With r²SCAN+SOC, we obtain for WO3 (Pbcn) (at 4 GPa) an effective mass of electrons of 0.44 m_e. In the lab, WO3 (P21/c) at ambient pressure shows an electron mass of 0.9 m_e (298 K, approximate value).
With r²SCAN, we obtain for orthorhombic InGa$_{4}$Sb$_{2}$As$_{3}$ (Imm2) an atomic volume of 26.3 Å³/atom.
With r²SCAN+SOC, we obtain for Sr2LiAgIn4Sn2 (Amm2) a formation energy per atom of -0.46 eV per atom.
With HSE, we obtain for IrNi3Cu4 (Cmm2) a theoretical band gap of 0.00 eV.
Calculations on orthorhombic BaSi$_{2}$ (Pnma) with rSCAN yield a theoretical band gap of 1.00 eV. Experimentally, it has a band gap of 1.24 eV (diffuse reflectance).
Calculations on tetragonal Nb$_{4}$O$_{5}$ (P4$_{2}$/nmc) ((100) in-plane biaxial strain of +2.4%) with vdW-DF-cx yield a theoretical band gap of 0.00 eV.
With GGA-PBEsol, we obtain for orthorhombic ordered Ga$_{0.25}$Al$_{0.75}$P (Pmm2) ((100) in-plane biaxial strain of +0.75%) (remark: without LO-TO splitting) a top zone-centre optical mode of 435 cm⁻¹.
With GGA-PBEsol, we obtain for tetragonal Ti$_{6}$RuCu (I4/mmm) a formation energy per atom of -0.21 eV per atom.
Calculations on RuCoPbO6 (P312) with r²SCAN yield a net magnetization of 0.13 μB per atom.
With r²SCAN+rVV10, we obtain for C4H12Br4FeAs (F-43m) (+3% shear strain between [001] and [110]) a hole effective mass m$_{h}$* harmonically averaged over directions of 1.284 m_e and a highest spin magnetic moment among all atomic sites of 3.860 μ_B.
With PET-OMAD-S+D3(BJ) (machine-learned potential), we obtain for trigonal SrRu$_{2}$O$_{6}$ (P$\bar{3}$1m) (+1.5% biaxial (11$\bar{2}$0) strain at constant perpendicular cell length) an energy difference ΔE with respect to the unstrained lattice of 3.948 meV/atom and a mean in-plane stress (negative in compression) of 3.161 GPa.
With r²SCAN, we obtain for orthorhombic AuF$_{2}$ (Cmce) (remark: doubtful: a missing or small moment may come from starting with too little spin, or none) a density of electronic states g(E) within roughly 0.2 eV on either side of the Fermi level of 0.446 states/eV per atom.
Calculations on tetragonal B$_{4}$P$_{3}$As (I$\bar{4}$2m) (-2% [001] uniaxial strain) with DD-RSH-CAM yield a theoretical minimum direct band gap of 1.687 eV.
With PET-OMAD-S (machine-learned potential), we obtain for tetragonal NbRu$_{5}$Al$_{4}$ (P4/mmm) an incompressibility of 210 GPa.
With PET-OMat-S (machine-learned potential), we obtain for monoclinic BaHg$_{2}$BiSb (P2$_{1}$/m) an arithmetic mean of the Voigt and Reuss shear moduli of 4.46 GPa, a VRH Young's modulus of 12.79 GPa, a VRH Poisson's ratio of 0.436, a speed of sound (longitudinal, polycrystalline) of 2.119 km/s, a v$_{t}$ (polycrystal) of 0.715 km/s and an elastic-constant Debye temperature T$_{D}$ of 75.41 K.
Calculations on monoclinic Sc$_{6}$Zn$_{6}$SnSi$_{2}$ (C2/m) with vdW-DF-cx yield a density of electronic states g(E) within roughly 0.4 eV on either side of the Fermi level of 0.691 states/eV per atom.
Calculations on ZrNbVN3 (Imm2) with GGA-PBEsol yield a lattice constant a of 3.063 Å, a lattice parameter b of 4.376 Å, a c of 9.266 Å, a crystal density of 7.410 g/cm³, a ⟨d$_{NN}$⟩ of 2.129 Å and a min. N–1NN distance of 2.071 Å.
Calculations on monoclinic C$_{12}$H$_{28}$NiP$_{2}$Se$_{4}$ (P2$_{1}$/c) (pressurized to 3 GPa) with rVV10 (remark: doubtful) yield an effective mass of electrons of 2.15 m_e.
With r²SCAN, we obtain for monoclinic Mg$_{2}$Al (C2/c) a lattice constant a of 9.066 Å, a lattice parameter b of 5.274 Å, a c of 5.948 Å, a crystal density of 2.093 g/cm³, a ⟨d$_{NN}$⟩ of 2.997 Å and a lattice angle β of the conventional cell of 122.5 °.
Calculations on β-Ge$_{3}$N$_{4}$ (+3% biaxial (11$\bar{2}$0) strain at constant perpendicular cell length) with r²SCAN yield a theoretical minimum direct band gap of 1.964 eV.
With PET-OMat-S (machine-learned potential), we obtain for trigonal Cr$_{4}$Mg$_{2}$CAs (P$\bar{3}$m1) a formation energy per atom of 0.25 eV per atom.
Calculations on orthorhombic K$_{2}$PdS$_{2}$ (Pbam) with PET-OMAD-S (machine-learned potential) yield an incompressibility of 34 GPa.
With GGA-PBEsol, we obtain for hexagonal NiCu$_{6}$In (P$\bar{6}$m2) a formation energy per atom of 0.04 eV per atom.
Calculations on monoclinic TiNbO$_{4}$ (C2/m) with BEEF-vdW yield a theoretical band gap of 0.00 eV.